FeRu₂Ni₂Cu [#5] by r²SCAN (remark: not the ground state; doubtful) => volume per atom 12.2 Å³ per atom
Na₃HClF [#12] by HSE06 => volume per atom 16.8 Å³ per atom
PtAuGa₂ [#26] by HSE06 => volume per atom 16.8 Å³ per atom
Pd4Bi4Te3Se [R3] by PBEsol => volume per atom 23.9 Å³ per atom
Hg₃Zn₃Se₂Te₄ [#25] by PBEsol => volume per atom 29.1 Å³ per atom
Cu2ZnCdGa2S6 [P1] by PBEsol => volume per atom 19.4 Å³ per atom
V4Rh4Co [I4/mmm] by r²SCAN => volume per atom 13.1 Å³ per atom
Mg₂Sn₃O₈ [#12] by MACE-MPA-0+D3(BJ) (machine-learned potential) => volume per atom 12.6 Å³ per atom
PtSSe [#8] by r²SCAN+D3(BJ) => volume per atom 19.8 Å³ per atom
Ba₄PbAt₄ [#12] by PET-MAD-S 1.6 (machine-learned potential) => volume per atom 52.7 Å³ per atom
LiO₂ [#61] by PBEsol => volume per atom 9.4 Å³ per atom [measured: LiO2 (Fm-3m): volume = 8.59 Å³/atom (diffraction)]
As2OSeS [C2/m] by SevenNet-0+D3(BJ) (machine-learned potential) => volume per atom 20.0 Å³ per atom
HfAu₂Zn [#225] by r²SCAN => volume per atom 17.5 Å³ per atom
CoCu2 [Fm-3m] by PBEsol => volume per atom 13.4 Å³ per atom
Mn₂Fe₂PdNi₅ [#47] by BEEF-vdW => volume per atom 12.3 Å³ per atom
Rb2Al2Se3S [P1] by r²SCAN-L => volume per atom 30.5 Å³ per atom